DFT results

Compound & Symmetry & Case & Functional & Remark & Result & experiment \\
\hline
MgPd3Au2 intermetallic & P-3m1, trigonal & using the MgPd3Cu2 cell parameters & r2SCAN & - & average nearest-neighbour interatomic distance 2.595 angstrom; average Au-site bond length (8 nearest neighbors) 2.627 angstrom & - \\
Y4O4I3Br & Cm & - & HSE06+D3(BJ) & - & electron band mass 1.16 m_0 & - \\
ordered PbSbO2Br0.5Cl0.5 & Amm2, orthorhombic & -0.8% uniaxial strain parallel to [001] & r2SCAN & - & static dielectric constant 27 & - \\
thallium bismuth telluride (Tl3BiTe4) & I4/mmm, tetragonal & - & PET-OMat-S (machine-learned potential) & - & elastic constant C44 5.12 GPa; VRH Poisson's ratio 0.340; longitudinal wave velocity of the polycrystalline aggregate 2.306 km/s; aggregate shear-wave velocity VS 1.137 km/s; Debye characteristic temperature from elastic data 116.8 K & - \\
rubidium lithium mercury fluoride (RbLiHgF6) & P312, trigonal & - & vdW-DF-C09 & - & lowest zone-center optical phonon frequency (negative if imaginary) 46.11 1/cm & - \\
PtS2 & R-3m & -2.4% biaxial strain in the (0001) plane & rev-vdW-DF2 & - & a 3.483 angstrom; unit-cell edge length c 32.32 angstrom; mass density 7.606 g/cm^3; average nearest-neighbour interatomic distance 2.384 angstrom; shortest bond length from Pt to its first coordination sphere 2.381 angstrom; longest Pt–neighbour distance in the first coordination sphere 2.389 angstrom & unstrained PtS2 (P-3m1): density 7.66 g/cm³ (298 K) \\
RuNO2F6 & Cmmm & - & rVV10 & - & heat of formation -1.4 eV atom⁻¹ & - \\
Si & Ia-3, cubic & -0.5% (111) biaxial strain & MS1 & - & volume 18 Å³/atom & unstrained Si (Ia-3): volume 18.26 Å³/atom (diffraction) \\
ZrGeS3Se & Cmc2_1, orthorhombic & - & r²SCAN+rVV10 & - & hole effective mass (harmonic mean over directions) 0.517 m_0 & - \\
Mg3Hf3Ni5Pd intermetallic & Cmm2, orthorhombic & - & PBEsol & - & heat of formation -0.4 eV atom⁻¹ & - \\
WNi2 intermetallic & Immm, orthorhombic & -2% (001) biaxial strain & r2SCAN & - & lowest zone-center optical phonon frequency (negative if imaginary) 152.2 1/cm & - \\
InAl5As3Sb3 & P3m1, trigonal & - & HSE06 & - & volume 27 Å³/atom & - \\
W2RuNi & Pmm2 & +2% uniaxial strain along [001] & r²SCAN-L & - & ⟨vF⟩ 3.316 10⁵ m/s; E_strain 4.920 meV per atom; uniaxial tensile stress (negative in compression) 5.864 GPa & - \\
tungsten hafnium molybdenum oxide (WHfMoO6) & P312, trigonal & - & PET-OMat-S (machine-learned potential) & - & bulk modulus 207 GPa & - \\
calcium copper oxide (Ca2CuO4) & I4/mmm, tetragonal & - & r2SCAN & - & volume 12 Å³/atom & - \\
Si2Br & R-3m, rhombohedral & - & r²SCAN+rVV10 & - & volume 24 Å³/atom & - \\
ordered Cd2Si0.5Ge0.5O4 & F-43m, cubic & - & PBEsol & - & volume 12 Å³/atom & - \\
Al5P4Sb & I-4 & - & BEEF-vdW & doubtful & electron band mass 0.34 m_0 & - \\
HgSn intermetallic & Pm-3m, cubic & - & LDA & - & electronic DOS in a window of about ±0.2 eV centered on the Fermi energy 0.421 states/eV per atom; ⟨vF⟩ 13.31 10⁵ m/s & - \\
HgGa4Sb4Te & R3m, rhombohedral & - & PBEsol & - & bulk modulus 49 GPa & - \\
TiMo2TaSi4 & Pmm2 & +1.5% uniaxial strain along [010] & r2SCAN & - & electronic DOS in a window of about ±0.2 eV centered on the Fermi energy 0.435 states/eV per atom; E_strain 2.693 meV per atom; uniaxial tensile stress (negative in compression) 3.780 GPa & - \\
Zr2Mo3Ir intermetallic & R-3m, rhombohedral & - & PBEsol & - & heat of formation -0.3 eV atom⁻¹ & - \\
tin iodide (SnI2) & R-3m, rhombohedral & - & HSE06 & - & theoretical bandgap 2.4 eV & SnI2 (C2/m): optical gap 2.57 eV (the direct exciton band, at 13 K, by polarised reflectivity, on a single crystal) \\
yttrium aluminum oxide (YAlO3) & R-3c, rhombohedral & - & r2SCAN & without LO-TO splitting & ω_max(Γ) 783 1/cm & - \\